Calculated properties

PET-OMAD-S (machine-learned potential) predicts that chalcopyrite ZnGeAs2 (space group I-42d) (remark: without LO-TO splitting) has an ω<sub>max</sub>(Γ) of 266 1/cm. Experiment gives ZnGeAs2 (I-42d) a highest zone-centre phonon of 276 cm⁻¹ (room-temperature micro-Raman). EAM (force field) gives NiMg<sub>5</sub> (space group P4/mmm) (remark: doubtful: it relaxed to a cell whose proportions differ from the given one's by over 8%; without LO-TO splitting) an ω<sub>max</sub>(Γ) of 270 1/cm. DFT-r2SCAN gives rhombohedral Na2CaPbBr6 (space group R3, #146) (remark: without LO-TO splitting) an ω<sub>max</sub>(Γ) of 186 1/cm. DFT-HSE06 gives AlGd<sub>3</sub>C (space group Pm-3m) ((001) biaxial strain, ε = -3.6%) (remark: without LO-TO splitting) an ω<sub>max</sub>(Γ) of 314 1/cm. DFT-PBEsol gives BiYCsH (space group P3m1) (at the lattice parameters of CsInBiH) (remark: without LO-TO splitting) an ω<sub>max</sub>(Γ) of 1285 1/cm. PET-OMat-S (machine-learned potential) gives NbAuAl2 (space group P4/mmm) (remark: without LO-TO splitting) an ω<sub>max</sub>(Γ) of 312 1/cm. DFT-PBEsol predicts that Hg<sub>4</sub>ZnMgSe<sub>4</sub>Te<sub>2</sub> (space group Cm) (2 GPa) (remark: without LO-TO splitting) has an ω<sub>max</sub>(Γ) of 282 1/cm. DFT-PBEsol gives MgCd4Te5 (space group I-4m2) (-1% biaxial strain in the (001) plane) (remark: without LO-TO splitting) an ω<sub>max</sub>(Γ) of 271 1/cm. DFT-r2SCAN gives ZrCdSeO<sub>6</sub> (space group P312) (at the lattice parameters of CdTiSeO<sub>6</sub>) (remark: without LO-TO splitting) an ω<sub>max</sub>(Γ) of 747 1/cm. PET-OMat-S (machine-learned potential) predicts that InCuAgSc (space group F-43m) ((001) biaxial strain, ε = +2%) (remark: without LO-TO splitting) has an ω<sub>max</sub>(Γ) of 203 1/cm. PBEsol+U gives anti-CdI2-type Ti<sub>2</sub>O (remark: without LO-TO splitting) an ω<sub>max</sub>(Γ) of 478 1/cm. PET-OMat-S (machine-learned potential) gives Cd6S2Se3Te (space group P3m1) (remark: without LO-TO splitting) an ω<sub>max</sub>(Γ) of 266 1/cm. SevenNet-l3i5 (machine-learned potential) predicts that MoNa<sub>2</sub>O<sub>2</sub>Se<sub>2</sub> (space group C2/c) (remark: doubtful: it relaxed to a cell whose proportions differ from the given one's by over 8%; without LO-TO splitting) has an ω<sub>max</sub>(Γ) of 932 1/cm. DFT-r2SCAN predicts that PtGe<sub>2</sub> (space group Pnnm) (remark: without LO-TO splitting) has an ω<sub>max</sub>(Γ) of 253 1/cm. DFT-r2SCAN predicts that ordered PtGeTe<sub>0.5</sub>S<sub>0.5</sub> (space group P2<sub>1</sub>) (5 GPa) (remark: without LO-TO splitting) has an ω<sub>max</sub>(Γ) of 317 1/cm. DFT-HSE06 gives wurtzite-kesterite ZnCu<sub>2</sub>SiS<sub>4</sub> (remark: without LO-TO splitting) an ω<sub>max</sub>(Γ) of 526 1/cm. optB88-vdW gives ScAlIn (space group F-43m) (remark: without LO-TO splitting) an ω<sub>max</sub>(Γ) of 284 1/cm. DFT-PBEsol predicts that ZnMg<sub>5</sub>O<sub>6</sub> (space group P-6m2) (8 GPa) (remark: without LO-TO splitting) has an ω<sub>max</sub>(Γ) of 651 1/cm. DFT-r2SCAN predicts that ZnHg4SSe4 (space group Imm2) (on the lattice of ZnCd4SSe4) (remark: without LO-TO splitting) has an ω<sub>max</sub>(Γ) of 256 1/cm. DFT-PBEsol predicts that AuSrF<sub>5</sub> (space group P-1) (at the lattice parameters of CaAuF<sub>5</sub>) (remark: without LO-TO splitting) has an ω<sub>max</sub>(Γ) of 598 1/cm. BEEF-vdW predicts that rock-salt NbC (uniaxial strain ∥ [111]: +2.25%) (remark: without LO-TO splitting) has an ω<sub>max</sub>(Γ) of 501 1/cm. Experiment gives unstrained NbC (Fm-3m) a zone-centre TO phonon of 17 THz (zone-centre optical mode, TO and LO not distinguished). DFT-PBEsol predicts that ordered W<sub>0.5</sub>Mo<sub>0.5</sub>Ge<sub>0.5</sub>Si<sub>1.5</sub> (space group Amm2) (remark: without LO-TO splitting) has an ω<sub>max</sub>(Γ) of 415 1/cm. DFT-HSE06 gives Cr<sub>4</sub>N (space group Cmmm) (5 GPa) (remark: without LO-TO splitting) an ω<sub>max</sub>(Γ) of 634 1/cm. DFT-r2SCAN predicts that Mg2SiO4 (space group P-3m1) (+0.5% biaxial strain in the (0001) plane) (remark: without LO-TO splitting) has an ω<sub>max</sub>(Γ) of 984 1/cm. Experiment gives unstrained Mg2SiO4 (Fd-3m) a highest zone-centre phonon of 834 cm⁻¹ (Raman). HSEsol predicts that CaSr<sub>4</sub>Ba (space group P4/mmm) (remark: without LO-TO splitting) has an ω<sub>max</sub>(Γ) of 131 1/cm. DFT-PBEsol predicts that PtTa (space group P4/nmm) ((100) biaxial strain, ε = +1.5%) (remark: without LO-TO splitting) has an ω<sub>max</sub>(Γ) of 179 1/cm. DFT-PBEsol predicts that SnSr<sub>4</sub>P (space group P4/mmm) (remark: without LO-TO splitting) has an ω<sub>max</sub>(Γ) of 186 1/cm. DFT-PBEsol gives Au<sub>2</sub>BaO<sub>4</sub> (space group I4<sub>1</sub>/a) (remark: without LO-TO splitting) an ω<sub>max</sub>(Γ) of 619 1/cm. MACE-MPA-0 (machine-learned potential) gives NiVCaAs<sub>2</sub> (space group I-4m2) (at the lattice parameters of SrVNiAs<sub>2</sub>) (remark: without LO-TO splitting) an ω<sub>max</sub>(Γ) of 222 1/cm. PET-OMat-S (machine-learned potential) gives Al<sub>2</sub>Er (space group P6/mmm) (remark: without LO-TO splitting) an ω<sub>max</sub>(Γ) of 346 1/cm. DFT-HSE06 gives Na<sub>8</sub>SF<sub>6</sub> (space group R-3) (at the lattice parameters of Ag<sub>8</sub>SF<sub>6</sub>) (remark: without LO-TO splitting) an ω<sub>max</sub>(Γ) of 323 1/cm. HSE06+D3(BJ) predicts that MgTe (space group R-3m) ((0001) biaxial strain, ε = +1%) (remark: without LO-TO splitting) has an ω<sub>max</sub>(Γ) of 265 1/cm.